DFT results

Q: What does optB88-vdW give for Rb₂I₃BrF₂ [Cmcm] (50% unlike-species pairs, Amm2 ordering)?
A: The computed bandgap energy is 1.18 eV.

Task: estimate the PBEsol result for Mo4C3 [R-3m].
Answer: computed bandgap energy 0.00 eV

Q: What does r2SCAN give for YAB (YAl3B4O12) [R32] (at 12 GPa)?
A: The computed bandgap energy is 6.23 eV.
Experiment gives YAl3B4O12 (R32) at ambient pressure an optical gap of 7.5 eV (ultraviolet transmission cutoff).

Q: What does v2-sregTM give for Mg₃Y₄Ga [P4/mmm] ((001) biaxial strain, ε = +3%)?
A: The computed bandgap energy is 0.00 eV.

Q: What does GW (G0W0 from HSE06) give for tetragonal calcium titanate?
A: The computed bandgap energy is 4.37 eV.
Experiment gives CaTiO3 (perovskite, Pnma) a band gap of 3.5 eV (approximate).

Q: What does HSE06 give for LuKO₂ [R3̄m]?
A: The computed bandgap energy is 2.28 eV.

Q: What does OFR2 give for HfPt2S2Se4 [P3m1] (-0.8% biaxial strain in the (0001) plane)?
A: The computed bandgap energy is 0.46 eV.

Q: What does PBEsol give for Cs2FeF5 [P4/mmm]?
A: The computed bandgap energy is 1.20 eV.

Q: What does r2SCAN give for RuCuZn₂ [P4₂/mmc]?
A: The computed bandgap energy is 0.00 eV.

Task: estimate the HSE06+D3(BJ) result for C12H12S4 [P21/c] (at 8 GPa) (remark: doubtful: the cell isn't fully relaxed).
Answer: computed bandgap energy 1.61 eV

Q: What does MN12-SX give for BeCdHgSe3 [Cm]?
A: The computed bandgap energy is 1.47 eV.

Q: What does LAK give for HfPtSi [P-62m]?
A: The computed bandgap energy is 0.00 eV.